Calculated properties

At the PET-MAD-S 1.6 (machine-learned potential) level, Y4Al4Ge3Si (Amm2) (+2% biaxial strain in the (001) plane) shows a volume of 20.7 Å³ per atom.

At the Stillinger-Weber (force field) level, trigonal CdZn5S3Te3 (No. 156) shows a shear modulus (Hill average) of 32.09 GPa, a Young's modulus (Hill average) of 85.89 GPa, an elastic constant C11 of 154.8 GPa, an elastic constant C12 of 78.74 GPa, an elastic constant C13 of 58.75 GPa and an elastic constant C33 of 111.7 GPa.

According to r²SCAN, orthorhombic TaCoAl (No. 65) (under 4.5 GPa pressure) has a density of states within about 0.2 eV of the Fermi level of 0.706 states/eV per atom.

According to r²SCAN, ZrGeO4 (P-4m2) has a mean electron effective mass of 0.30 electron masses.

According to r²SCAN, tetragonal KLaTi2O6 (No. 123) (ordering with P4/mmm symmetry, 33% of pairs unlike) has a volume of 12.0 Å³ per atom.

According to MACE-MPA-0 (machine-learned potential), Ge3Si (C2/m) (+2% uniaxial strain along [001]) has a volume of 22.7 Å³ per atom.

According to PET-OMAD-S (machine-learned potential), trigonal Cu3In (No. 164) (under 2 GPa pressure) has a volume of 14.1 Å³ per atom.

According to GGA-PBE, orthorhombic GePbCSn (No. 25) has a formation energy of 0.78 eV per atom.

At the GGA-PBE level, tetragonal CaPbSn2O6 (No. 123) shows a density of 7.035 g/cm³, a mean distance to the nearest neighbour of 2.206 Å, a lattice constant a of 4.092 Å, a lattice constant c of 8.188 Å and a mean distance from the Sn site to its 6 nearest neighbours of 2.047 Å.

According to GGA-PBEsol, SrO2 (I4/mmm) (at 4 GPa) has a bulk modulus of 106 GPa.

According to GGA-PBE, orthorhombic CaGeCS (No. 25) (remark: without LO-TO splitting) has a highest zone-center phonon frequency of 599 cm⁻¹.

At the GGA-PBEsol level, CuAu-ordered GaAlAs2 (No. 115) (+2% biaxial strain parallel to (001), zero out-of-plane strain) (remark: without LO-TO splitting) shows a highest zone-center phonon frequency of 350 cm⁻¹.

At the r²SCAN level, alpha-MnO2 (without spin polarization) shows a lattice constant a of 9.811 Å, a lattice constant c of 2.669 Å, a density of 4.495 g/cm³ and a mean distance to the nearest neighbour of 1.808 Å. Experiment gives MnO2 (α (hollandite type), I4/m) a = 9.878, c = 2.865 Å. Experiment gives MnO2 (α, I4/m) a density of 4.21 g/cm³.

At the rev-vdW-DF2 level, rhombohedral GeSi3C6 (No. 160) shows a lattice constant a of 2.816 Å, a lattice constant c of 44.41 Å, a density of 3.740 g/cm³ and a mean distance to the nearest neighbour of 1.744 Å.

At the r²SCAN+rVV10 level, trigonal Te (No. 152) shows a volume of 34.4 Å³ per atom. In experiments on Te (P3121), the volume is 33.77 Å³/atom (diffraction).

At the SCAN level, CSi7 (P3m1) shows a density of states within about 0.2 eV of the Fermi level of 0.078 states/eV per atom.

According to GGA-PBEsol, Fe3Sb (Pm-3m) (remark: without LO-TO splitting) has a highest zone-center phonon frequency of 255 cm⁻¹.

At the GGA-PBE level, LiNbO3-type MgSiO3 (+1.2% biaxial strain parallel to (0001)) shows a mean electron effective mass of 0.42 electron masses.

At the PW91 level, monoclinic PbSi3C4 (No. 8) (at the lattice parameters of SnSi3C4) shows a hole mass (harmonic mean over directions) of 0.688 m_e.

According to r²SCAN+rVV10, trigonal TaMoSSe3 (No. 156) (-1% biaxial strain parallel to (0001)) has a density of states within about 0.2 eV of the Fermi level of 0.421 states/eV per atom.

At the GGA-PBEsol level, ZnMnTe2 (Cm) shows a formation energy of -0.17 eV per atom.

At the GGA-PBEsol level, a sheet of GaTe (+1% uniaxial strain in its plane, at right angles to a shortest lattice vector) shows a lowest optical phonon at the zone centre (negative if imaginary) of 42.88 cm⁻¹.

At the GGA-PBEsol level, Mo6InS8 Chevrel phase (-2.25% biaxial strain parallel to (0001), zero out-of-plane strain) shows a mean distance to the nearest neighbour of 2.393 Å, a shortest distance from In to its first shell of neighbours of 2.574 Å and a longest distance from In to its first shell of neighbours of 2.574 Å.

At the GGA-PBEsol level, hexagonal BaSrZr2Te6 (No. 187) shows a volume of 32.6 Å³ per atom.